{"compound": "δ-NbN", "method": "DFT-PBEsol", "cell volume per atom [Å3/atom]": 10.5, "experiment": "volume 10.47 Å³/atom (diffraction)"}
{"compound": "InGaPAs", "space_group": "P3m1", "system": "under biaxial strain of +2% in the (0001) plane", "method": "GFN1-xTB (tight binding)", "cell volume per atom [Å3/atom]": 25.3}
{"compound": "OsFe₅Pt₂", "space_group": "Cmmm", "method": "DFT-PBE", "cell volume per atom [Å3/atom]": 13.0}
{"compound": "ZrTiCu₂", "space_group": "Cm", "system": "+0.5% [001] uniaxial strain", "method": "MACE-MPA-0 (machine-learned potential)", "cell volume per atom [Å3/atom]": 16.1}
{"compound": "FeCoS2", "space_group": "R-3m", "method": "PET-OMat-S (machine-learned potential)", "cell volume per atom [Å3/atom]": 13.8}
{"compound": "GaAlP₂", "space_group": "P-4m2", "system": "-0.75% [100] uniaxial strain", "method": "GFN1-xTB (tight binding)", "cell volume per atom [Å3/atom]": 21.8}
{"compound": "GaB₃N₂P₂", "space_group": "Cm", "method": "PBE+D3(BJ)", "cell volume per atom [Å3/atom]": 11.0}
{"compound": "Ta3VS10", "space_group": "Amm2", "method": "WC", "cell volume per atom [Å3/atom]": 27.2}